Simulation summary

| compound | space group | system | experiment | functional | remark | result |
|---|---|---|---|---|---|---|
| cation-ordered rocksalt NbLi$_3$O$_4$ | - | - | - | r²SCAN | - | computed electronic band gap 4.46 eV |
| MnRh | Pm-3m, No. 221 | - | - | MS2 | not the ground state | total magnetic moment per atom 0.00 μ_B/atom |
| Zn$_3$Sn | Pm-3m, No. 221 | - | - | OFR2 | - | D(E) averaged from about 0.2 eV below to about 0.2 eV above E$_F$ 0.360 states/eV per atom |
| Cd$_3$S$_2$Te | Cm, No. 8 | ordered Imm2 structure | - | MACE-MPA-0+D3(BJ) (machine-learned potential) | - | volume per atom 28.1 Å³ per atom |
| AlPtCo$_5$Mo | Amm2, No. 38 | - | - | rSCAN | doubtful | D(E) averaged from about 0.2 eV below to about 0.2 eV above E$_F$ 0.924 states/eV per atom; spin polarization around the Fermi energy -31.74 %; maximum spin magnetic moment on a single atom 1.463 Bohr magnetons |
| Ag$_2$SbInTe$_4$ | C2, No. 5 | using the Ag$_2$SbGaTe$_4$ cell parameters | - | HSE06 | - | CBM effective mass 0.31 m₀ |
| Ni$_3$PdFeTi$_3$ | P4mm, No. 99 | - | - | PBEsol | - | volume per atom 12.9 Å³ per atom |
| Np$_2$KSe$_6$ | Immm, No. 71 | - | - | r²SCAN | - | total magnetic moment per atom 0.78 μ_B/atom |
| ZrRu2N | P4/nmm | - | - | HSE06 | - | D(E) averaged from about 0.2 eV below to about 0.2 eV above E$_F$ 0.390 states/eV per atom; spin polarization around the Fermi energy -32.50 %; maximum spin magnetic moment on a single atom 0.972 Bohr magnetons |
| LaTiSc$_2$O$_6$ | R3, No. 146 | - | - | LDA | - | computed electronic band gap 0.00 eV |
| rocksalt YSe | - | - | volume 23.76 Å³/atom (diffraction) | LDA | - | volume per atom 22.3 Å³ per atom |
| C$_7$H$_5$NS$_5$ | P-1, No. 2 | uniaxial strain ∥ [100]: -1.5%, transverse dimensions constant | - | rVV10 | - | CBM effective mass 1.21 m₀ |